Benchmark for PrHg (Pm-3m)

Volume: calculated: DFT-r2SCAN 28.37 Å³/atom; DFT-PBE 28.92 Å³/atom | measured: 27.41 Å³/atom (diffraction)